First-principles data

At the r2SCAN+rVV10 level, RuGa2Al6 [P-62m, No. 189] shows an electronic DOS in a window of about ±0.2 eV centered on the Fermi energy of 0.244 states/eV per atom.
At the WC level, W2B [I4/mcm, No. 140] ([100] axis strained uniaxially by +1.5%) shows an electronic DOS in a window of about ±0.2 eV centered on the Fermi energy of 0.593 states/eV per atom.
At the DFT-r2SCAN level, Nb4Au3 [P6/mmm, No. 191] (remark: without LO-TO splitting) shows a top zone-centre optical mode of 265 cm-1.
At the DFT (LDA) level, KRbGa2Te4 [I422, No. 97] shows a speed of sound (longitudinal, polycrystalline) of 2.903 km/s, a transverse sound velocity v_t of the polycrystalline aggregate of 1.677 km/s and an elastic Debye temperature θ_D of 176.9 K.
According to r2SCAN+SOC, Y2SiSe [P4/mmm, No. 123] has an electronic DOS in a window of about ±0.2 eV centered on the Fermi energy of 0.180 states/eV per atom and a ⟨v_F⟩ of 5.666 10⁵ m/s.
According to r2SCAN+rVV10, CdPbSeTe [P3m1, No. 156] (under an applied pressure of 3 GPa) has an atomic volume of 31 A^3/atom.
Experiment gives AgInS2 (chalcopyrite, I-42d) a band gap of 1.9 eV (direct, at unspecified low temperature, electroreflectance). According to r2SCAN+D3(BJ), AgInS2 [P-4m2] has a theoretical lowest direct bandgap of 0.617 eV.
According to LAK, RhAl [P4/mmm] has a resistivity–mean free path product in the basal plane of 18.05 10⁻¹⁶ Ω m² and a ρ_0λ along c of 18.31 10⁻¹⁶ Ω m².
According to DFT-r2SCAN, IrIn6 [P4/mmm, No. 123] ((110)-plane biaxial strain: +3%) (remark: without LO-TO splitting) has a top zone-centre optical mode of 160 cm-1.
At the DFT-HSE06 level, CrB-type YGe (shear strain of +3.6% between the [010] and [100] directions) shows an electronic DOS in a window of about ±0.2 eV centered on the Fermi energy of 0.398 states/eV per atom, a ⟨v_F⟩ of 5.676 10⁵ m/s, a total energy per atom referenced to zero strain of 4.809 meV atom⁻¹ and a shear stress component of 1.901 GPa.
According to PET-OMat-S (machine-learned potential), IrRhCdIn [F-43m, No. 216] (remark: without LO-TO splitting) has a top zone-centre optical mode of 174 cm-1.
At the PBEsol+DMFT level, MnTiF6 [Fm-3m, No. 225] ([111] axis strained uniaxially by -2%) shows a largest lasting magnetic moment of any d shell in the paramagnetic regime of 4.905 Bohr magnetons and a highest instantaneous on-site magnetic moment of the d electrons of 4.914 Bohr magnetons.
According to DFT-r2SCAN, NaLiAu2Pb2Te4 [P2, No. 3] has a hole eff. mass (directional harmonic avg.) of 0.515 m_e, a maximum zone-centre phonon frequency ω_max of the modelled cell of 206.5 cm-1 and a mixing energy relative to NaAuPbTe2 and LiAuPbTe2 in the P2/c structure of 1.081 meV atom⁻¹.
At the DFT-PBEsol level, Ga5P3As2 [Cm, No. 8] shows a minimum first-shell distance around P of 2.350 Å and a longest P–neighbour distance in the first coordination sphere of 2.370 Å.
At the DFT-r2SCAN level, Pt5CdP [P4/mmm, No. 123] shows a mass density of 16.90 g cm⁻³, a mean nearest-neighbour distance of 2.531 Å, an a-axis length of 3.933 Å, a lattice parameter c of 7.106 Å and an average distance from the Cd site to its 12 nearest neighbors of 2.857 Å.
According to MS1, Zr2TaRh [P4/mmm, No. 123] has an electronic DOS in a window of about ±0.2 eV centered on the Fermi energy of 0.890 states/eV per atom and a ⟨v_F⟩ of 3.848 10⁵ m/s.
According to PET-OMAD-S (machine-learned potential), HfTiC2 [Pmmn] (remark: without LO-TO splitting) has a top zone-centre optical mode of 684 cm-1.
At the DFT-r2SCAN level, Mg2NH [R-3m, No. 166] shows an a-axis length of 3.168 Å, a lattice parameter c of 15.24 Å, a mass density of 2.393 g cm⁻³ and a mean nearest-neighbour distance of 2.165 Å.
According to DD-r2SCANH, NaSrInF6 [P312, No. 149] has a theoretical lowest direct bandgap of 11.68 eV.
According to DFT-r2SCAN, CsLi2Sb [Amm2, No. 38] (remark: doubtful) has a hole eff. mass (directional harmonic avg.) of 0.409 m_e.
According to DFT-HSE06, BaMgSe2 [P63/mmc] has an E_f of -1.7 eV/atom.
According to DFT-PBEsol, Mg2Ir3Zn3 [Amm2, No. 38] has an electronic DOS in a window of about ±0.2 eV centered on the Fermi energy of 0.527 states/eV per atom, a G_VRH of 63.87 GPa, a Young's modulus E in the Hill approximation of 168.9 GPa, a VRH Poisson's ratio of 0.322, a speed of sound (longitudinal, polycrystalline) of 4.585 km/s and a transverse sound velocity v_t of the polycrystalline aggregate of 2.348 km/s.
At the DFT-r2SCAN level, YFe2SiP [I4mm, No. 107] shows an atomic volume of 14 A^3/atom.
According to PET-OMAD-S (machine-learned potential), Sr2ScWS3O3 [Cm] has a G_VRH of 46.63 GPa, a Young's modulus E in the Hill approximation of 120.9 GPa, a VRH Poisson's ratio of 0.296, a speed of sound (longitudinal, polycrystalline) of 5.556 km/s, a transverse sound velocity v_t of the polycrystalline aggregate of 2.990 km/s and an elastic Debye temperature θ_D of 383.2 K.
As measured, VPt (Pmma) has a = 4.42 Å (on the paper's own axes). At the DFT-r2SCAN level, B19 VPt [Pmma, No. 51] ([001] axis strained uniaxially by +3%) shows an a-axis length of 4.328 Å, a b-axis lattice constant of 2.671 Å, a lattice parameter c of 4.921 Å, a mass density of 14.36 g cm⁻³, a mean nearest-neighbour distance of 2.652 Å and a minimum first-shell distance around Pt of 2.652 Å.
At the HSE12s level, MgCd2ZnSO3 [Pm, No. 6] ([010] axis strained uniaxially by +1.6%) shows an atomic volume of 16 A^3/atom.
According to M06, P3O4Br [P4/mmm, No. 123] has a theoretical lowest direct bandgap of 1.710 eV.
According to DFT (LDA), CsScTe2 [P6_3/mmc, No. 194] has an atomic volume of 33 A^3/atom.
According to DFT-PBEsol, LiBC4N4 [P-43m] (remark: without LO-TO splitting) has a top zone-centre optical mode of 2282 cm-1.
According to DFT (LDA), Zn3CdO4 [Pmmm, No. 47] has an atomic volume of 10 A^3/atom.
At the TPSS level, WNi3Ga2 [P4/mmm, No. 123] shows an electronic DOS in a window of about ±0.2 eV centered on the Fermi energy of 0.623 states/eV per atom.
At the DFT-PBEsol level, ScPtSn [P6_3mc, No. 186] shows a Drude ħω_p (rms average over x, y and z) of 4.261 eV, an ω_p (basal plane) of 4.018 eV, an ω_p ∥ c of 4.709 eV, a direction-averaged ρλ of 13.23 10⁻¹⁶ Ω m², a resistivity–mean free path product in the basal plane of 15.86 10⁻¹⁶ Ω m² and a ρ_0λ along c of 9.937 10⁻¹⁶ Ω m².